{"compound": "zinc-blende tin monosulfide", "method": "PET-MAD-S 1.6 (machine-learned potential)", "formation enthalpy [eV atom⁻¹]": -0.12, "lab value": "SnS (Pnma): formation enthalpy -100 kJ/mol (298 K)"}
{"compound": "TiMgS₃", "space_group": "#99", "method": "rev-vdW-DF2", "formation enthalpy [eV atom⁻¹]": -1.16}
{"compound": "γ-silicon nitride", "method": "PBE+D3(BJ)", "remark": "doubtful: it includes the strain energy of another functional's geometry", "formation enthalpy [eV atom⁻¹]": -1.13, "lab value": "formation enthalpy -776 kJ/mol (powder, oxide melt drop solution calorimetry)"}
{"compound": "MoVTaSi₆", "space_group": "#3", "method": "WC", "remark": "doubtful: it includes the strain energy of another functional's geometry", "formation enthalpy [eV atom⁻¹]": -0.52}
{"compound": "AlTiBi₂O₆", "space_group": "#123", "method": "r2SCAN meta-GGA", "remark": "doubtful: it includes the strain energy of another functional's geometry", "formation enthalpy [eV atom⁻¹]": -2.14}
{"compound": "CdNaP", "space_group": "#186", "method": "PET-OMAD-S+D3(BJ) (machine-learned potential)", "formation enthalpy [eV atom⁻¹]": -0.20}
{"compound": "NaBeAs", "space_group": "F-43m", "method": "PET-MAD-S 1.6 (machine-learned potential)", "formation enthalpy [eV atom⁻¹]": -0.22}
{"compound": "ScGeSbTe₄", "space_group": "#66", "method": "SevenNet-0 (machine-learned potential)", "formation enthalpy [eV atom⁻¹]": -0.42}